Crystal & Space group & Case & experiment & Functional & Volume [Å³/atom] \\
\hline
Ag2Cu8TaY & R3m & -1% (0001) biaxial strain & - & r2SCAN & 13.9 \\
MgPb2Zn3Se6 & P31m & - & - & PET-OMat-S+D3(BJ) (machine-learned potential) & 27.8 \\
F6NbZr & Fm-3m & +0.5% (111) biaxial strain & - & PBE & 18.3 \\
CuInAsCl & I212121 & +2% biaxial strain in the (100) plane & - & PET-OMat-S (machine-learned potential) & 26.0 \\
Al5Mo & P6322 & - & volume = 15.43 Å³/atom (diffraction) & PBE & 15.5 \\
S5Se3VW3 & P3m1 & - & - & PBE+D3(BJ) & 18.1 \\
AlInN6Sc4 & C2/m & uniaxial strain ε = -2% along [001] & - & r2SCAN & 11.0 \\
MnO7Y4 & C2/m & - & - & PBE+U & 13.7 \\